Computed values

Formula	Symmetry	System	Method	Remark	Result	observed
MgZn3O4	Amm2	-3.6% uniaxial strain along [010]	GW (G0W0 from PBEsol)	-	calculated electronic band gap 2.48 eV	Mg0.25Zn0.75O (alloy, wurtzite, P63mc): band gap = 3.8 eV (film, 300 K, optical absorption)
SnSi3	P3m1	-	HSE	-	calculated electronic band gap 0.47 eV	-
ferruccite (NaBF₄)	-	-	PBE+D3(BJ)	-	ΔE_f -2.96 eV/atom	formation enthalpy = -1844.7 kJ/mol (298 K)
ordered Hf₀.₅Zr₀.₅N	P4/mmm	-	GGA-PBE	-	average DOS within approximately ±0.2 eV of the Fermi level 0.317 states/eV per atom; average Fermi velocity 9.749 10⁵ m/s; G_Hill 152.2 GPa; VRH Young's modulus 382.0 GPa; elastic stiffness coefficient c11 443.5 GPa; elastic stiffness coefficient c12 230.0 GPa	-
Mg2CdZnO4	P3m1	+2.4% biaxial strain in the (11-20) plane	GGA-PBE	doubtful	ε_∞ (isotropic average) 4.479; n_∞ (orientational average) 2.116	-
In₃SbTe₆	R3m	-	r2SCAN+D3(BJ)	-	ΔE_f -0.32 eV/atom	-
ordered Bi₂Te₁.₅S₀.₅Se	Pm	-	PBEsol+D3(BJ)	-	calculated direct band gap 0.554 eV	-
spinel Cr₂CdO₄	-	alternating spin-up and spin-down (001) planes	PBEsol+U	-	largest local spin magnetic moment μ_spin 2.922 μB	-